crystal & space group & case & method & remark & result & measured \\
\hline
SrFe$_5$OsO$_{11}$ & P-3m1, #164 & - & r²SCAN+U & - & density 6.10 g/cm3; ΔE vs. competing phases 27 meV atom⁻¹ & - \\
Fe$_2$SnGe & P4/nmm, #129 & - & r²SCAN & the magnetic order is undecided & magnetic moment per atom 0.0 Bohr magnetons per atom & - \\
ReFeSi & Ama2, #40 & - & r²SCAN & - & formation enthalpy -0.2 eV atom⁻¹ & - \\
GdRuO$_4$ & P-1, #2 & (001) face & r²SCAN & - & surface energy 1.1 J/m2 & - \\
Ti2Si2O7 & Fdd2 & u: 5.7, double counting: following, bands: r2scan, kelvin: 600 & r²SCAN+DMFT at 600 K with U = 5.7 eV & - & magnetic-ion share of the DMFT DOS at the gap edge where that share is smaller (0 if gapless or if a wide band sets the gap) 92 % & - \\
AuSn2SiAs3 & Pc & - & r²SCAN+rVV10 & - & density 6.79 g/cm3; ΔE vs. competing phases 135 meV atom⁻¹; energy of cohesion 3.52 eV atom⁻¹; D(E$_F$) 0.18 per eV per atom & - \\
ScAl$_2$N$_3$ & I4cm, #108 & - & r²SCAN & - & density 3.43 g/cm3; ΔE vs. competing phases 163 meV atom⁻¹; energy of cohesion 5.91 eV atom⁻¹ & - \\
Ca$_4$AuSb$_3$ & C2/m, #12 & - & r²SCAN & - & magnetic moment per atom 0.0 Bohr magnetons per atom & - \\
Y$_3$CuAs$_2$O$_2$ & Amm2, #38 & - & r²SCAN+rVV10 & - & density 5.83 g/cm3; ΔE vs. competing phases 115 meV atom⁻¹; energy of cohesion 5.91 eV atom⁻¹; D(E$_F$) 0.14 per eV per atom & - \\
Sr$_4$ON$_2$ & P-1, #2 & - & r²SCAN & - & calculated minimum direct band gap 0.59 eV & - \\
MnFeRu$_2$ & Pmm2, #25 & - & r²SCAN & - & formation enthalpy 0.0 eV atom⁻¹ & - \\
Si$_2$O$_3$NH & R3m, #160 & start: r²SCAN & G0W0 from r²SCAN & - & smallest direct quasiparticle gap from G0W0 on top of r2SCAN 8.63 eV; energy difference between the lowest direct and fundamental quasiparticle gaps (G₀W₀, r²SCAN starting point) 0.25 eV & - \\
KSr$_7$Ta$_2$V$_6$O$_{24}$ & R-3m, #166 & - & GGA-PBEsol & - & density 6.12 g/cm3; ΔE vs. competing phases 19 meV atom⁻¹; D(E$_F$) 0.25 per eV per atom & - \\
Rh3V2O10 & P21/c & double counting: following, bands: r2scan, kelvin: 600 & r²SCAN+DMFT at 600 K & - & magnetic-ion share of the DMFT DOS at the gap edge where that share is smaller (0 if gapless or if a wide band sets the gap) 0.00 % & - \\
ZrSe$_2$S & P2$_1$/m, #11 & - & r²SCAN+rVV10 & - & bulk modulus K 41 GPa & - \\
ScMn$_2$Ir$_3$Si$_3$ & Pnma, #62 & - & r²SCAN & - & modulus of rigidity (G) 90 GPa; modulus of elasticity in tension 230 GPa & - \\
Hf3Ta3Bi2 & R32 & (11-23) surface & r²SCAN & - & surface energy 1.3 J/m2 & - \\
PtHf$_2$S$_5$ & P-1, #2 & - & r²SCAN+rVV10 & - & formation enthalpy -1.4 eV atom⁻¹ & - \\
CoZn & Pnma, #62 & (100) face & GGA-PBEsol & - & WF 4.8 eV & - \\
Sr3O2(SO4) & Ccce & - & r²SCAN+rVV10 & - & atomic volume 15 Å^3/atom & - \\
tetragonal CaCl$_2$ & - & - & diffusion Monte Carlo on cohesion (with LDA's fixed nodes, against r²SCAN) & - & ΔE$_{coh}$ (DMC − DFT) 0.02 eV atom⁻¹ & - \\
AgCrVO$_4$ & P2$_1$/m, #11 & - & r²SCAN+U & the magnetic order is undecided & magnetic moment per atom 0.0 Bohr magnetons per atom & - \\
BaMnF4 & Cmc21 & - & r²SCAN+U & - & highest magnetic moment on any atom 4.20 μB; μ$_{0M}$ 0.00 T; lowest energy among non-FM spin configurations, referenced to FM -15 meV per magnetic atom & ordered moment = 4.8 μB (for Mn, neutron diffraction) \\
GdFe$_3$B$_2$ & P6/mmm, #191 & double counting: fixed, bands: r2scan, kelvin: 600 & r²SCAN+DMFT at 600 K with a fixed double counting, paramagnetic & - & PM-state E$_{gap}$ (DMFT) 0.0 eV; largest screened local moment along one axis from paramagnetic DMFT 0.70 μB; maximum instantaneous local moment along a single axis (DMFT) 1.86 μB & - \\
NbCr$_4$Al$_7$ & P4/mmm, #123 & - & r²SCAN & - & atomic volume 15 Å^3/atom & - \\
Zn$_2$CoF$_6$ & Cmmm, #65 & - & r²SCAN+U & - & atomic volume 12 Å^3/atom & - \\
Ca$_2$Fe$_2$TaN$_5$ & Pnma, #62 & - & r²SCAN & - & atomic volume 14 Å^3/atom & - \\
MnCu$_2$ & I4/mmm, #139 & - & OFR2 & - & formation enthalpy 0.1 eV atom⁻¹ & - \\
hexagonal Mn$_3$Ge & - & (20-21) face & r²SCAN & - & WF 4.2 eV & - \\
Mg$_3$In$_2$Si$_3$O$_{12}$ & Ia-3d, #230 & - & r²SCAN & - & density 4.51 g/cm3; ΔE vs. competing phases 109 meV atom⁻¹; energy of cohesion 5.56 eV atom⁻¹ & - \\
HfCrSn$_2$ & Cmcm, #63 & - & r²SCAN & - & density 9.06 g/cm3; ΔE vs. competing phases 220 meV atom⁻¹; energy of cohesion 4.07 eV atom⁻¹; D(E$_F$) 0.36 per eV per atom & - \\
Al2B & Cmcm & - & r²SCAN & - & atomic volume 12 Å^3/atom & - \\